compound  space group  system  theory  remark  result  experimental value
Be2C  Fm-3m  -  r²SCAN  -  ρ 2.47 g/cc; formation energy with respect to competing phases -289 meV per atom; crystal binding energy relative to isolated atoms 5.36 eV/atom  density 2.44 g/cm³ (X-ray), cohesive energy 5.12 eV per atom (cubic, atomization energy from thermochemical data at 298 K)
Mg<sub>2</sub>CdSe<sub>3</sub>(10-12) surface  P-3m1, no. 164  -  r²SCAN  -  ionization potential (IP) 5.39 eV  -
Co<sub>7</sub>Ge<sub>2</sub>  P-3m1, no. 164  -  r²SCAN  -  formation energy per atom 0.00 eV/atom  -
Cs2ZrSnTe4  Pbcm  (100) surface  the study of adsorption in HSE06 (starting from r2SCAN+rVV10's structures)  -  E<sub>ads</sub> of CO (HSE06) -0.10 eV  -
Sc3TaN4  Cmmm  -  r2SCAN+rVV10  -  formation energy per atom -2.08 eV/atom  -
Ni<sub>16</sub>CoSi<sub>7</sub>O<sub>32</sub>(1 0 0) surface  P-43m, no. 215  -  r2SCAN+U  may be polar  surface formation energy 1.83 J m⁻²  -
Bi2MgO6  P-31m  -  r2SCAN+rVV10  -  E<sub>exfol</sub> 26.8 meV Å⁻²  -
MnAlN<sub>2</sub>  I-42d, no. 122  -  r²SCAN  -  ρ 4.18 g/cc; formation energy with respect to competing phases 189 meV per atom; crystal binding energy relative to isolated atoms 5.02 eV/atom  -
Na<sub>2</sub>Cd(21-30) surface  P6<sub>3</sub>/mmc, no. 194  -  r2SCAN+rVV10  -  work function Φ 2.60 eV  -
CsW<sub>3</sub>S<sub>7</sub>  C2, no. 5  -  HSE06  -  calculated direct band gap 1.97 eV  -
Cr8Mn  I4/mmm  -  PBEsol  -  bulk modulus K 249 GPa  -
CuIn<sub>2</sub>SbF<sub>14</sub>(0 0 1) surface  P-1, no. 2  -  r2SCAN+rVV10  -  ionization potential (semilocal DFT) 11.25 eV; semilocal EA 10.01 eV  -
rynersonite (CaTa<sub>2</sub>O<sub>6</sub>)  -  -  r²SCAN  -  formation energy per atom -3.30 eV/atom  -
K<sub>2</sub>CdO<sub>2</sub>  Pbcn, no. 60  -  r2SCAN+rVV10  -  volume 18.7 A^3/atom  volume 19.20 Å³/atom (diffraction)
GeSiO<sub>4</sub>  C2, no. 5  -  r²SCAN  -  ρ 3.48 g/cc; formation energy with respect to competing phases 35 meV per atom; crystal binding energy relative to isolated atoms 5.70 eV/atom  -
Zr2AuN  P6_3/mmc  -  r²SCAN  -  magnetic moment per atom 0.00 μB/atom  -
SnV<sub>2</sub>O<sub>7</sub>  P2<sub>1</sub>, no. 4  neutral v<sub>O</sub> center  r²SCAN  -  net moment change per monovacancy (ΔM<sub>vac</sub>) 2 Bohr magnetons  -
Ca<sub>3</sub>CuAu<sub>6</sub>Ge<sub>4</sub>  Imm2, no. 44  -  r²SCAN  -  shear modulus μ 26 GPa; Young's modulus E 70 GPa  -
SrMgSn<sub>2</sub>O<sub>6</sub>  R3, no. 146  -  HSE06  -  calculated bandgap 3.68 eV  -
Zr<sub>5</sub>PdGe<sub>2</sub>  Cmcm, no. 63  -  r²SCAN  -  magnetic moment per atom 0.00 μB/atom  -
In<sub>2</sub>SeS<sub>2</sub>  R3m, no. 160  Cl<sub>S</sub> center  a hydrogen-like model (on r2SCAN+rVV10's band mass)  a hydrogen-like estimate  trap depth of the deepest defect level, relative to the nearest band edge 0.02 eV; E<sub>C</sub> − E<sub>D</sub> of the dopant 0.02 eV  -
Nb<sub>5</sub>Ga<sub>2</sub>C<sub>4</sub>  P6<sub>3</sub>/mmc, no. 194  -  PBEsol  -  bulk modulus K 210 GPa  -
Bi<sub>12</sub>BO<sub>20</sub>  I23, no. 197  -  r2SCAN+rVV10  -  largest atomic magnetic moment 0.14 Bohr magnetons; magnetization 0.02 T; abs(P(E<sub>F</sub>)) 99 %; energy by which FM order is favored over the best competing order 10 meV per magnetic atom  -
Mn2Ir3Au2  I4/mmm  (001) surface  r²SCAN  on (001), next to Au  H<sub>2</sub>O dissociation barrier starting from the gas-phase molecule at the r2SCAN level 1.67 eV; energy barrier for H<sub>2</sub>O dissociation from the molecularly adsorbed state (r²SCAN) 1.87 eV; E<sub>TS</sub> for H<sub>2</sub>O dissociation in r2SCAN 1.67 eV; r2SCAN dissociative adsorption energy of H<sub>2</sub>O (adjacent fragments) 1.42 eV  -